{"compound": "wurtzite BeTe", "system": "-2.4% equibiaxial strain in (0001)", "expt.": "BeTe (F-43m): highest zone-centre phonon 461 cm⁻¹ (film, Raman scattering)", "method": "DFT (PBE)", "remark": "without LO-TO splitting", "top optical phonon [cm-1]": 508}
{"compound": "MoRu", "space_group": "Pm-3m", "method": "rSCAN", "density of states within about 0.2 eV of the Fermi level [states/eV per atom]": 1.066, "mean Fermi velocity [10⁵ m/s]": 4.929, "spin polarisation near the Fermi level [%]": 35.72, "largest spin moment on one atom [μB]": 0.778}
{"compound": "CoFeN2", "space_group": "P-4m2, #115", "system": "+1.6% equibiaxial strain in (001)", "method": "DFT (PBEsol)", "lattice constant a [Å]": 3.004, "lattice constant c [Å]": 4.119, "density [g/cm³]": 6.378, "mean distance to the nearest neighbour [Å]": 1.814, "shortest distance from Fe to its first shell of neighbours [Å]": 1.807, "longest distance from Fe to its first shell of neighbours [Å]": 1.807}
{"compound": "yellow InI3", "system": "+1.5% equibiaxial strain in (001)", "method": "HSE06@PBE", "theoretical smallest direct gap [eV]": 3.057}
{"compound": "Ga6N3P2As", "space_group": "P3m1, #156", "system": "+2.4% equibiaxial strain in (0001)", "method": "DFT (PBEsol)", "density of states within about 0.4 eV of the Fermi level [states/eV per atom]": 0.074, "energy relative to the unstrained cell [meV/atom]": 11.30, "mean in-plane stress, positive in tension [GPa]": 4.686}
{"compound": "NbW2MoSe8", "space_group": "Pmm2, #25", "system": "-1.2% uniaxial deformation along [001]", "method": "PBE+D3(BJ)", "lattice constant a [Å]": 3.323, "lattice constant b [Å]": 12.64, "lattice constant c [Å]": 5.673, "density [g/cm³]": 8.277, "mean distance to the nearest neighbour [Å]": 2.532, "shortest distance from W to its first shell of neighbours [Å]": 2.523}
{"compound": "WMo3S8", "space_group": "Imm2", "method": "vdW-DF-cx", "remark": "doubtful: it includes the strain energy of another functional's geometry", "energy of formation [eV/atom]": -1.1}
{"compound": "AgInBr2", "space_group": "P-3m1", "system": "+4.5% biaxial strain in the (0001) plane", "method": "DFT (r2SCAN)", "theoretical band gap [eV]": 1.6}